Computed values

Within SCAN, NbAuIn (P63/mmc) is found to have a volume of 18.4 Å³/atom. Within DFT-r2SCAN, GeSi7 (Cm) (-0.8% isotropic strain within the (010) plane) is found to have a volume of 20.2 Å³/atom. Within PET-OMat-S (machine-learned potential), hcp iron (uniaxially strained by +1% along [1-100]) is found to have a volume of 10.3 Å³/atom. In experiments on unstrained Fe (Im-3m), the volume is 11.77 Å³/atom (300 K, diffraction). Ta2WGe2 (P4/mbm) (+3% isotropic strain within the (001) plane) was studied in DFT (LDA), where its volume equals 15.9 Å³/atom. HfNi4Li (F-43m) was studied in DFT (LDA), where its volume equals 11.9 Å³/atom. CaAl2Te4 (I422) (+1% biaxial strain in the (110) plane) was studied in DFT-r2SCAN, where its volume equals 32.6 Å³/atom. Co3Si (P63/mmc) (+2% uniaxial strain along [0001]) was studied in BEEF-vdW, where its volume equals 10.6 Å³/atom. MgZn5SiO8 (Immm) was studied in DFT-PBEsol, where its volume equals 10.0 Å³/atom. Within WC, hcp gallium (P63/mmc) is found to have a volume of 18.1 Å³/atom. In the lab, Ga (Cmcm) shows a volume of 18.68 Å³/atom (257 K, diffraction). Within MACE-MPA-0 (machine-learned potential), BaSr2MgBi2O (I4mm) is found to have a volume of 33.9 Å³/atom. Within DFT-PBEsol, NbVN2 (Pmm2) (+1% uniaxial strain along [010]) is found to have a volume of 9.6 Å³/atom. Re2Co2Pd2GaAl (P-4m2) was studied in DFT-HSE06 (remark: doubtful), where its volume equals 13.8 Å³/atom. Within DFT-r2SCAN, RhNi6Cu5 (Immm) (remark: doubtful) is found to have a volume of 11.2 Å³/atom. Within DFT-HSE06, Mg3Cd2ZnSe6 (P-4m2) is found to have a volume of 26.6 Å³/atom. chalcopyrite copper aluminum sulfide (-1% isotropic strain within the (110) plane) was studied in MACE-MPA-0 (machine-learned potential), where its volume equals 18.6 Å³/atom. Experiment gives unstrained CuAlS2 (I-42d) a volume of 18.38 Å³/atom (diffraction). BiF3 (P63/mmc) (at 10 GPa) was studied in DFT-PBEsol, where its volume equals 12.0 Å³/atom. Experiment gives BiF3 (Fm-3m) at ambient pressure a volume of 12.10 Å³/atom (295 K, diffraction). Cu12InSn2 (I4/m) was studied in DFT-r2SCAN, where its volume equals 13.5 Å³/atom. Within rigid-ion Morse (force field), normal spinel magnesium aluminum oxide (uniaxially strained by -0.75% along [111]) is found to have a volume of 9.4 Å³/atom. Measurements on unstrained MgAl2O4 (Fd-3m) find a volume of 9.42 Å³/atom (diffraction). Hf3SeTe5 (P3m1) was studied in r2SCAN+D3(BJ), where its volume equals 29.8 Å³/atom. Sn2GeSi (R-3m) (+2.4% isotropic strain within the (11-20) plane) was studied in DFT-PBEsol, where its volume equals 28.6 Å³/atom. Within PET-MAD-S 1.6+D3(BJ) (machine-learned potential), Bi2Sb2STe5 (P2/m) (+1.5% isotropic strain within the (001) plane) is found to have a volume of 32.7 Å³/atom. C28H32ZnO9 (C2) was studied in r2SCAN+D3(BJ), where its volume equals 8.8 Å³/atom. Hf3GeO (Cmcm) was studied in DFT-r2SCAN, where its volume equals 16.0 Å³/atom. FeCo3Ge (Cmcm) (pressure: 4 GPa) was studied in r2SCAN+rVV10, where its volume equals 11.1 Å³/atom. Within PET-OMat-S (machine-learned potential), TiFeGa (I4mm) is found to have a volume of 13.9 Å³/atom. Fe2Ni12InGa (I4/mmm) was studied in PET-OMat-S (machine-learned potential), where its volume equals 11.6 Å³/atom. Within DFT-PBEsol, Ta3In2 (R-3m) (pressure: 2 GPa) is found to have a volume of 18.5 Å³/atom. Within DFT-r2SCAN, TiW2NiSi4 (Pm) is found to have a volume of 13.6 Å³/atom. BiAs2SbSe2Te4 (Pm) was studied in r2SCAN+rVV10, where its volume equals 29.5 Å³/atom. orthorhombic tridymite (silicon dioxide) (C2221) (uniaxially strained by +1% along [100]) was studied in non-SCC DFTB (tight binding), where its volume equals 14.1 Å³/atom. When unstrained SiO2 (C2221) is measured, the volume is 15.08 Å³/atom (diffraction). Sr2PbO2S2 (C2/m) was studied in DFT-PBEsol, where its volume equals 20.5 Å³/atom. Within DFT-PBEsol, Ca2Co3As4 (P4mm) is found to have a volume of 16.7 Å³/atom.